DFT results

* bismuth nickel oxide (Bi2NiO6) (#136), (110) surface: r2SCAN+U surface energy 0.94 J/m2
* Cr2GaN MAX phase, (10-10) surface: DFT-r2SCAN adsorption energy of whole H2 in r2SCAN -0.22 eV
* yttrium aluminum selenide (Y4AlSe3) (#221): r2SCAN+rVV10 bulk modulus 75 GPa
* lithium cadmium antimonide (Li2CdSb) (#225), (210) surface: r2SCAN+rVV10 (remark: perhaps lowered by a distortion) surface energy 0.57 J/m2
* Mg3SeTe2 (#9): G0W0@r2SCAN (with r2SCAN's spin-orbit coupling added) theoretical least direct gap by G0W0 with spin-orbit coupling 3.85 eV, theoretical excess of the least direct gap over the band gap by G0W0 with spin-orbit coupling 0.00 eV
* TiTeSe (P3m1): DFT-PBEsol logarithmic mean energy of the phonons that couple 15.4 meV, London penetration depth without defects 78 nm, coherence length without defects 2776 nm, product of λ and the phonons' mean square energy 132 meV²
* hafnium rhodium germanide (HfRh3Ge2) (#194): DFT-r2SCAN bulk modulus 208 GPa
* gadolinium cobalt boride (GdCo2B2) (#139): DFT-r2SCAN volume 12.0 Å³/atom
* silver indium selenide (AgIn5Se8) (#111): DFT-HSE06 theoretical band gap 1.18 eV [lab value: band gap = 1.1 eV (polycrystal, UV-vis absorption edge)]
* Ti5Si4 (Pnma), (101) surface: DFT-r2SCAN surface energy 2.04 J/m2
* Cl9Cs2KSb2 (#164): DFT-HSE06 theoretical band gap 2.91 eV
* CrO2F2 (P21/c): r2SCAN+rVV10 volume 12.2 Å³/atom [lab value: volume = 12.49 Å³/atom (153 K, diffraction)]
* Zn16TaSi15O48 (P1): DFT-r2SCAN density 4.49 g/cm³, energy above competing phases 57 meV/atom, cohesive energy 5.41 eV/atom
* calcium gold nitride (Ca2AuN) (#63), (001) surface: DFT-r2SCAN surface energy 0.67 J/m2
* Pb15Zr16OsO48 (P1): DFT-r2SCAN density 7.86 g/cm³, energy above competing phases 71 meV/atom, cohesive energy 6.14 eV/atom
* SiPN3 (Cc): r2SCAN+rVV10 magnetic moment 0.00 μB/atom
* intermetallic Hf3Nb2Ga3 (#193), (10-12) surface: the study of adsorption in HSE06+D4 (starting from r2SCAN's structures) adsorption energy of CO by HSE06+D4 -3.814 eV
* lanthanum hafnium selenide (La2HfSe5) (#62): a search for surface states (r2SCAN) (remark: may differ on a face or cut of like energy) theoretical reach of empty surface states into the gap 0.00 eV, theoretical reach of filled surface states into the gap 0.00 eV, theoretical part of the gap that surface states fill 0.00 eV
* intermetallic La7Ir5 (#12): r2SCAN+rVV10 density 9.74 g/cm³, energy above competing phases 26 meV/atom, cohesive energy 6.32 eV/atom, states at Fermi level 0.59 per eV per atom
* hafnium telluride (Hf3Te4) (#12), (20-1) surface: DFT-r2SCAN adsorption energy of whole H2O in r2SCAN -0.71 eV
* intermetallic Tb2Ni2Zn (#71), (001) surface, NSP calculation: DFT-PBEsol surface energy 1.31 J/m2
* zirconium nickel nitride (Zr6Ni2N) (#12), (203) surface, NSP calculation: DFT-r2SCAN work function 3.90 eV
* copper aluminum rhodium oxide (Cu8Al15RhO32) (#12): r2SCAN+U formation energy -2.51 eV/atom
* hexagonal Sb2Te: vdW-DF3-opt2 magnetic moment 0.00 μB/atom
* iron aluminum germanide (Fe14AlGe) (#65): DFT-r2SCAN volume 11.9 Å³/atom
* Ba3O8Sb2 (#166): DFT-HSE06 theoretical band gap 4.67 eV
* Bi2SnTe4 (R-3m): DFT-HSE06 theoretical least direct gap 0.85 eV
* lead indium oxide (PbIn2O5) (#63): G0W0 with the Wannier-Mott model (from r2SCAN) (remark: estimated for the indirect exciton, with the direct one at 1.80 eV, and with the binding by the Wannier-Mott model) theoretical optical gap by G0W0 and the Bethe-Salpeter equation 1.62 eV
* GeNaO5Ta (#15): DFT-HSE06 volume 13.0 Å³/atom [lab value: volume = 12.75 Å³/atom (diffraction)]
* ScPdAg2 (I4/mmm), (110) surface: DFT-r2SCAN work function 4.20 eV
* CdTe2 (Pa-3): DFT-HSE06 theoretical least direct gap 1.30 eV, theoretical band gap with spin-orbit coupling 0.98 eV [lab value: CdTe2 (Pa-3): band gap = 1.08 eV (film, indirect gap)]
* strontium manganese oxide (Sr5Mn5O13) (#83): r2SCAN+U density 5.40 g/cm³, energy above competing phases 4 meV/atom